[r2SCAN meta-GGA] Au3S3TeV (space group R3m): lowest Γ-point phonon frequency excluding acoustic modes (imaginary reported as negative) = 24.91 1/cm
[MACE-MPA-0 (machine-learned potential)] intermetallic Ir4Co5Ni (space group P-6m2): ΔE_f = 0.07 eV atom⁻¹
[rSCAN] caesium auride (space group Pm-3m): hole effective mass (harmonic mean over directions) = 0.198 m_e
[rev-vdW-DF2] magnesium metagermanate (space group P2_1/m), uniaxial strain ∥ [010]: -3%: average electron effective mass = 0.37 m_e
[OFR2] Cs2CrF4 (space group I4/mmm) (remark: not the ground state; doubtful: it includes the strain energy of another functional's geometry): ΔE_f = -2.57 eV atom⁻¹
[PET-OMat-S (machine-learned potential)] Nb4Mo3Ru (space group Pmmm), -1% biaxial strain in the (001) plane: atomic volume = 16.6 Å³/atom
[r2SCAN meta-GGA] cobalt platinum nickel silicide (CoPtNi2Si5) (space group Imm2), (001) plane strained biaxially by +1.5%: electronic DOS in a window of about ±0.2 eV centered on the Fermi energy = 0.371 states/eV per atom, E(ε) − E(0) = 3.114 meV per atom, mean in-plane stress σ_∥ (positive = tensile) = 2.559 GPa
[TPSS] NOScV (space group P4/mmm), at the lattice parameters of LuVNO: largest local spin magnetic moment μ_spin = 2.256 μB
[r2SCAN meta-GGA] Lu2NbVO8 (space group I-4m2): hole effective mass (harmonic mean over directions) = 4.881 m_e
[PET-OMat-S (machine-learned potential)] hafnium zirconium chromium nitride (Hf2ZrCr3N6) (space group P-62m) (remark: without LO-TO splitting): maximum zone-center phonon frequency (no LO-TO splitting) = 622 1/cm
[mBEEF] beta-CCuNS (space group P6_3mc), ε = -4.5% along [11-20], all other strain components zero: calculated smallest valence-to-conduction band gap at the same k-point = 2.800 eV; vs measured: CCuNS (rhombohedral beta-CCuNS, R3m): smallest direct gap = 3.84 eV (film, UV-vis absorption)
[MACE-MPA-0 (machine-learned potential)] intermetallic HfScRu (space group Pmmm), uniaxial strain ∥ [010]: +0.75%: atomic volume = 18.8 Å³/atom